DFT results

[HSE06] AlBaRbF₆ (space group F4̄3m, no. 216): theoretical min. direct gap = 9.68 eV, crystal density = 4.32 g cm⁻³, signed distance to the hull of all other phases (positive above) = 12 meV per atom
[HSE06] RuFeTe₄ (space group P2/m, no. 10): theoretical min. direct gap = 1.54 eV
[r²SCAN] Sr3Ga4O9 (space group P-1): mean atomic volume = 15.1 Å³ per atom
[PBE] iron(II) orthogermanate (Fe₂GeO₄) (space group Fd3̄m, no. 227): highest magnetic moment on any atom = 3.41 μ_B, saturation magnetisation μ_0M_s = 1.24 T, magnitude of the spin polarization at the Fermi level = 99 %, ferromagnetic stabilization energy relative to the lowest competing magnetic order = 32 meV per magnetic atom; vs experiment: ordered moment = 4.05 μB (for Fe, 1.8 K, neutron powder diffraction)
[r²SCAN+rVV10] Pb₇Br₃Cl₁₁ (space group Pm, no. 6): theoretical electronic band gap = 3.82 eV
[r²SCAN] inverse perovskite SnSr₃O, spin-restricted: shear elastic modulus = 40 GPa, tensile modulus = 95 GPa
[r²SCAN] CrPdO₄ (space group Cmcm, no. 63): highest magnetic moment on any atom = 1.05 μ_B, saturation magnetisation μ_0M_s = 0.00 T, ferromagnetic stabilization energy relative to the lowest competing magnetic order = -72 meV per magnetic atom
[PET-OMat, Reuss's bound at 300 K (on a structure that the potential relaxed and DFT didn't)] VCaRb₂F₆ (space group Fm3̄m, no. 225): Reuss bulk modulus at 300 K from a machine-learning interatomic potential = 51 GPa
[r²SCAN] L10 ZnNi: Ni d-band mismatch vs. Pd (occupied states) = 0.89 eV
[r²SCAN+U] Ni5HfO4(BO3)2 (space group Pnma): bulk modulus B0 = 180 GPa
[HSE06] LuIrOSe2 (space group P-3m1): theoretical electronic band gap = 1.54 eV
[r²SCAN+U+rVV10] Mn₆Ge₁₁O₂₈ (space group P1̄, no. 2) (remark: the magnetic order is undecided): net magnetization = 0.00 Bohr magnetons per atom
[HSE06] MnZnSe₂ (space group Pmc2₁, no. 26): theoretical min. direct gap = 2.92 eV
[r²SCAN] LiCrTi2O6 (space group I41/amd): crystal density = 4.04 g cm⁻³, signed distance to the hull of all other phases (positive above) = 54 meV per atom, E_coh = 6.07 eV per atom
[r²SCAN] EuCaNH (space group R3m, no. 160): highest magnetic moment on any atom = 6.59 μ_B, saturation magnetisation μ_0M_s = 1.22 T, ferromagnetic stabilization energy relative to the lowest competing magnetic order = 4 meV per magnetic atom
[r²SCAN+rVV10] Mn₄SiTe₂ (space group I4/mmm, no. 139): highest magnetic moment on any atom = 3.94 μ_B, saturation magnetisation μ_0M_s = 0.00 T
[HSE06] dimagnesium nickel tetrahydride (Mg₂NiH₄) (space group P4̄2m, no. 111): theoretical electronic band gap = 0.00 eV; vs experiment: Mg2NiH4 (low-temperature monoclinic, C2/c): band gap = 1.68 eV (powder, resistivity and reflection)
[r²SCAN+rVV10] TlSbSeS (space group Pm, no. 6): net magnetization = 0.00 Bohr magnetons per atom
[r²SCAN+rVV10] Hf₂LuKO₆ (space group C2/m, no. 12): crystal density = 6.91 g cm⁻³, E_coh = 7.10 eV per atom
[PBE] Li2ZnAl (space group F-43m): mean atomic volume = 15.0 Å³ per atom
[HSE06] NaHfTaWO8 (space group I-4): theoretical min. direct gap = 4.96 eV
[the free ion's multiplets] EuSbO4 (space group P2/c): μ_eff (free f ion, 300 K) = 3.1 μ_B
[a learned potential, which relaxed it where DFT didn't] CaNi4Si4 (space group I4/m): volume V from ML-potential-only geometry optimization = 14.54 Å³ per atom, MLFF formation energy at the MLFF-optimized geometry = -0.496 eV per atom, energy above the hull after geometry optimization with a machine-learning force field alone = 58 meV per atom
[PBE] tetragonal Ni₁₂P₅: mean atomic volume = 11.1 Å³ per atom; vs experiment: volume = 11.15 Å³/atom (diffraction)